## PbAl₂ZrO₆ (lead aluminum zirconium oxide) in R32
DFT (PBE) results
volume: 10.8 Å³/atom

## ordered AlP₀.₅As₀.₅ in Cm
DFT (PBEsol) results
bulk modulus: 79 GPa

## La₃TiAl₂O₉ (lanthanum titanium aluminum oxide) in Cmmm
SevenNet-0 (machine-learned potential) results
energy of formation: -3.29 eV/atom

## ordered Ba₀.₅Sr₀.₅TiO₃ in Fm3̄m, -1% axial strain in the [110] direction
DFT (PBE) results
volume: 12.6 Å³/atom

## germanium(II) sulfide (GeS) in P6₃mc, at 2 GPa
DFT (PBEsol) results
enthalpy relative to the rocksalt structure: 230.5 meV/atom

## ordered Hf₀.₅Zr₀.₂₅Ti₀.₂₅O₂ in P4̄2m, -1.5% biaxial strain parallel to (001), zero out-of-plane strain
DFT-LDA results
mean in-plane stress, positive in tension: -9.874 GPa

## alpha-dilithium oxide
SevenNet-0 (machine-learned potential) results
volume: 8.4 Å³/atom
experimental value: volume 8.19 Å³/atom (diffraction)

## silicon(IV) oxide (SiO₂) in P6₂22, +2% biaxial strain parallel to (112̄0), zero out-of-plane strain
HSE06@PBE results
calculated smallest direct gap: 7.519 eV
experimental value: unstrained SiO2 (P42/mnm): optical gap 8.75 eV (single crystal, 290 K, optical absorption threshold)